Task: estimate the DFT-PBEsol result for AgHg2GaSe3S [Cm].
Answer: V/N 25.6 Å³ per atom

Q: What does DFT-r2SCAN give for Pb6ZnSe7 [I4/mmm] (remark: without LO-TO splitting)?
A: The maximum zone-center phonon frequency (no LO-TO splitting) is 223 cm-1.

Task: estimate the DFT-PBEsol result for eta-Ti3N2 [R-3m] (remark: without LO-TO splitting).
Answer: maximum zone-center phonon frequency (no LO-TO splitting) 562 cm-1

Q: What does DFT-HSE06 give for CsRb3Ca4As2Sb2 [I4mm] (remark: doubtful: it includes the strain energy of another functional's geometry)?
A: The ΔE_mix vs. P4mm Cs2Ca2AsSb and P4mm Rb2Ca2AsSb is 1.648 meV atom⁻¹.

Q: What does DFT-r2SCAN give for Li2CdSiSe2STe [Cm] (+2.4% biaxial strain in the (001) plane)?
A: The cell parameter a is 8.418 angstrom, the cell parameter along the b axis is 8.368 angstrom, the cell parameter along the c axis is 6.941 angstrom, the ρ is 3.938 g/cc, the average nearest-neighbor distance is 2.361 angstrom and the shortest bond length from Te to its first coordination sphere is 2.526 angstrom.

Q: What does DFT-HSE06 give for Hf3TiP4 [P3m1]?
A: The minimum optical phonon frequency ω_min at the Γ point (imaginary modes negative) is 89.91 cm-1.

Task: estimate the PET-OMat-S+D3(BJ) (machine-learned potential) result for Na2ThBrCl5 [Cm].
Answer: GH 6.35 GPa, E_Hill 16.27 GPa, Γ-point frequency of the computational cell's topmost phonon branch 280.0 cm-1, ΔE_mix vs. P-31m Na2ThBr6 and P-31m Na2ThCl6 1.341 meV atom⁻¹ and VRH Poisson's ratio 0.280

Task: estimate the LDA (VWN) result for Co4AlSi3 [Im-3m].
Answer: magnetic moment 0.25 μB/atom

Task: estimate the PBE0 result for CsKRb2Mg4P4 [I4mm] (+2% biaxial strain parallel to (100), zero out-of-plane strain).
Answer: calculated energy band gap 2.69 eV

Q: What does v2-sregTM give for Na2AgPO4 [I-42m]?
A: The electron band mass is 0.46 m_0.

Task: estimate the PET-OMAD-S (machine-learned potential) result for K2NaInI4 [P2/m] (+1.5% [010] uniaxial strain).
Answer: V/N 39.9 Å³ per atom

Task: estimate the DFT-r2SCAN result for CdZnAl2In2O8 [Cm].
Answer: formation energy -2.11 eV per atom

Task: estimate the sX-LDA result for Rh2O3(II)-type In2O3 (+1.5% strain along [010], no Poisson relaxation).
Answer: calculated energy band gap 2.16 eV
When unstrained In2O3 (cubic, Ia-3) is measured, the band gap is 2.8 eV (direct).

Q: What does DFT-r2SCAN give for Rb2NaLiSe2 [P-4m2]?
A: The harmonic average of the effective mass of holes over crystal directions is 1.137 m_0.

Task: estimate the DFT-r2SCAN result for AlBNP [P3m1] (at 15 GPa).
Answer: cell parameter a 3.082 angstrom, cell parameter along the c axis 5.175 angstrom, ρ 3.229 g/cc, average nearest-neighbor distance 1.735 angstrom, shortest bond length from P to its first coordination sphere 1.928 angstrom and maximum distance from P to its first-shell neighbors 1.928 angstrom

Q: What does DFT-HSE06 give for OsRuFe2P8 [C2/m] (+2% uniaxial strain along [001])?
A: The V/N is 13.6 Å³ per atom.

Task: estimate the DFT-PBEsol result for Ca2Bi2O7 [P-1] (remark: doubtful).
Answer: harmonic average of the effective mass of holes over crystal directions 3.180 m_0

Task: estimate the DFT-HSE06 result for SrCa3Li2 [P4mm].
Answer: formation energy 0.01 eV per atom

Q: What does DFT-HSE06 give for Cd2TeSe [P-4m2] (remark: doubtful: it includes the strain energy of another functional's geometry)?
A: The ΔE_mix vs. F-43m CdTe and F-43m CdSe is 15.68 meV atom⁻¹.

Q: What does GW (G₀W₀@HSE06) give for AlGa3Se4Te2 [Cm]?
A: The calculated Eg (direct) is 2.308 eV.

Q: What does DFT-PBEsol give for Ta4FeCo [I422]?
A: The bulk modulus B0 is 238 GPa.

Task: estimate the PET-OMAD-S (machine-learned potential) result for half-Heusler LuNiSb (at p = 8 GPa).
Answer: average κL at 300 K 12.79 W/(m K) and κl,avg (300 K, no isotope scattering) 12.88 W/(m K)
Experiment gives LuNiSb (F-43m) at ambient pressure a thermal conductivity of 5.9 W/(m K) (polycrystal, 300 K, less the electrons' part, laser flash).

Task: estimate the PBEsol+D3(BJ) result for beta-Mg2Si (-3.6% strain along [001], no Poisson relaxation).
Answer: E_strain 10.90 meV atom⁻¹ and axial stress under uniaxial loading (tensile positive) -4.869 GPa

Task: estimate the DFT-r2SCAN result for Mg2CdZn2O5 [R-3m] (+0.75% [1-100] uniaxial strain) (remark: doubtful: the result may have an error that comes from the set-up or the analysis).
Answer: average κL at 300 K 6.385 W/(m K), κph(300 K) perpendicular to the c axis 7.208 W/(m K), c-axis lattice thermal conductivity at 300 K 4.740 W/(m K) and κl,avg (300 K, no isotope scattering) 6.492 W/(m K)